DFT results

| formula | symmetry | case | expt. | functional | remark | result |
|---|---|---|---|---|---|---|
| Ni3In | P63/mmc | -1.6% uniaxial strain along [1-100] | - | r2SCAN+rVV10 | - | volume 12.4 Å³ per atom |
| NbW₂ | Cmmm | - | - | MACE-MPA-0 (machine-learned potential) | - | volume 16.7 Å³ per atom |
| Rh₂MoW | P4/mmm | - | - | r2SCAN | - | density of states within about 0.2 eV of the Fermi level 0.458 states/eV per atom; mean Fermi velocity 7.390 10⁵ m/s; Drude plasma energy (mean over directions) 7.235 eV; Drude plasma energy (in the basal plane) 7.538 eV; Drude plasma energy (along c) 6.586 eV; resistivity times mean free path, ρλ (mean over directions) 7.641 10⁻¹⁶ Ω m² |
| FePt2Ni | P4/mmm | - | - | PBEsol | without LO-TO splitting | top optical phonon 235 cm⁻¹ |
| BaAsF | Cmcm | biaxially strained by +2% in the (001) plane | - | AM05 | doubtful | density of states within about 0.2 eV of the Fermi level 0.174 states/eV per atom |
| Nb3ReS8 | R3m | - | - | HSE06+D3(BJ) | - | mean electron mass 0.16 electron masses |
| GdOF | R3̄m | - | a = 3.865, c = 19.258 Å (powder, X-ray diffraction); GdOF (phase not stated): density 7.67 g/cm³ | PBEsol | - | density 7.843 g/cm³; mean distance to the nearest neighbour 2.339 Å; lattice constant a 3.835 Å; lattice constant c 19.17 Å; mean distance from the Gd site to its 8 nearest neighbours 2.373 Å |
| AlPO₃Se | P1 | - | - | SevenNet-l3i5 (machine-learned potential) | - | shear modulus (Hill average) 18.31 GPa; Young's modulus (Hill average) 43.42 GPa; Poisson's ratio (Hill average) 0.185; longitudinal speed of sound in a polycrystal 4.180 km/s; transverse speed of sound in a polycrystal 2.597 km/s; elastic Debye temperature 320.3 K |
| TaGe₂ | P6₂22 | - | a = 4.938, c = 6.73 Å (diffraction), density 11.392 g/cm³ (CrSi2 type, X-ray density) | r2SCAN | - | lattice constant a 4.971 Å; lattice constant c 6.741 Å; density 11.27 g/cm³; mean distance to the nearest neighbour 2.659 Å |
| LaSeO₃H | P2₁/m | - | - | HSE06 | without LO-TO splitting | top optical phonon 1099 cm⁻¹ |
| Ga₂TeSe | R3m | biaxially strained by +1.5% in the (0001) plane | - | r2SCAN+D3(BJ) | - | energy relative to the unstrained cell 3.694 meV/atom; mean in-plane stress, positive in tension 1.474 GPa |
| Al₂CuPt₃ | P3m1 | constrained to the Ag₃CuAl₂ lattice | - | PBEsol | - | mean distance to the nearest neighbour 2.618 Å; mean distance from the Pt site to its 12 nearest neighbours 2.810 Å |